Computed values

At the PBE+D3(BJ) level, an ultrathin sheet of beta-gallium(II) selenide (N = 2 layers) shows an electron affinity (EA) of 4.0 eV. When GaSe (phase not stated) is measured, the electron affinity is 3.35 eV.
According to GFN1-xTB (tight binding), a neutral selenium vacancy in a sheet of TiSSe (36 atoms/cell) has a calculated maximum bandgap in the neighbourhood of the Fermi energy of 0.469 eV and a calculated HOMO-LUMO gap of 0.000 eV.
At the PBEsol level, ZrSiGeO6 (P2) shows a crystallographic density D_x of 2.912 g/cm3, an average distance from each atom to its closest neighbor of 1.699 Å, a length of lattice vector a of 5.325 Å, a b lattice parameter of 6.127 Å, a c-axis lattice parameter of 5.654 Å and a ∠(a, c) of the conventional cell of 117.1 deg.
At the PBE level, a HfGeTe4(110) slab (Cmc21, no. 36) (7.7 Å slab) shows an IP of 4.8 eV.
According to r²SCAN, a zinc blende gallium(III) arsenide(110) slab (F-43m, no. 216) (6.1 Å slab) (remark: doubtful: it includes the strain energy of another functional's geometry) has a surface energy γ of 0.8 J/m^2. When it is measured, the surface energy is 0.86 J/m² (zinc-blende, (110) face).
According to PBEsol, a HfTi3N2(010) slab (Amm2, no. 38) (13.9 Å slab) has an electronic density of states near the Fermi level (within about 0.2 eV) of 0.691 states/eV per atom.
At the PBE level, the (100) surface of orthorhombic NiGe (Pnma) (8.1 Å film) shows a WF of 4.6 eV.
According to PBE, a cadmium antimonide(010) slab (Pbca, no. 61) (8.3 Å slab) (remark: doubtful: it includes the strain energy of another functional's geometry) has a surface energy γ of 0.3 J/m^2.
According to r²SCAN, a W6C5(110) slab (C2/m, no. 12) (4.4 Å slab) has a surface energy γ of 2.5 J/m^2.
According to PBE, a NaSnP(11-20) slab (P63mc, no. 186) (7.7 Å slab) (remark: doubtful: it includes the strain energy of another functional's geometry) has a surface energy γ of 0.5 J/m^2.
At the PBEsol+D3 level, a neutral Cs vacancy in Cs2SbCl6 (I41/amd) (36-atom cell) (remark: doubtful) shows a net spin magnetization integrated over the cell of 0.000 Bohr magnetons and a largest local magnetic moment (spin contribution) of 0.000 Bohr magnetons.
According to r²SCAN, a platinum dopant on a copper site in L21 LaCu2In (substitution level 1/16) has a substitution energy E_sub of -1.0 eV.
According to MS2, a calcium orthoplumbate(010) slab (Pbam, no. 55) (9.7 Å slab) has an electron affinity (EA) of 3.3 eV.
At the PBE level, a bcc iron(001) slab (4.3 Å slab) shows a WF of 3.8 eV. Measurements on it find a work function of 4.4 eV ((001) face, approximate value).
At the PBE level, a TiPtSi2(100) slab (Pmn21, no. 31) (8.1 Å slab) shows an electronic density of states near the Fermi level (within about 0.2 eV) of 0.484 states/eV per atom.
At the PET-OMAD-S (machine-learned potential) level, ThCr2Si2-type BaRh2As2 (I4/mmm, no. 139) shows a volume per atom of 21 Å3/atom.
According to PBE+D3(BJ), an ultrathin sheet of SnSSe (C2/m, no. 12) (1-layer-thick film) has a calculated smallest valence-to-conduction band gap at the same k-point of 1.099 eV.
According to PET-OMAD-S (machine-learned potential), bct tin (I4/mmm, no. 139) has a volume per atom of 26 Å3/atom. As measured, Sn (I4/mmm) has a volume of 29.51 Å³/atom (diffraction).
At the PBE level, copper(II) oxide (P42/mmc, no. 131) shows a volume per atom of 11 Å3/atom. As measured, CuO (C2/c) has a volume of 10.11 Å³/atom (diffraction).
According to PBEsol, a neutral Si vacancy (site 2 of 2) in Ge3Si3N8 (C2) (28-atom cell) has a net spin magnetization integrated over the cell of 4 Bohr magnetons and a largest local magnetic moment (spin contribution) of 0.432 Bohr magnetons.
At the rev-vdW-DF2 level, VHfZrNbO8 (I-4, no. 82) (remark: doubtful: the gap is so narrow that the bands may be crossed or inverted) shows a calculated band-gap energy of 0.1 eV.
According to PBEsol, B2 MgAg (Pm-3m, no. 221) has a bulk elastic modulus of 73 GPa. Measurements on it find a bulk modulus of 64.8 GPa (beta', single crystal, 350 K, from single-crystal elastic constants).
At the LDA level, a SnBi(100) slab (I-4m2, no. 119) (9.3 Å slab) shows an electronic density of states near the Fermi level (within about 0.2 eV) of 0.447 states/eV per atom.
At the r²SCAN level, neutral oxygen at an interstitial site in MoSi2-type Hf2Cu (27 atoms/cell) shows an electronic density of states near the Fermi level (within about 0.4 eV) of 0.542 states/eV per atom.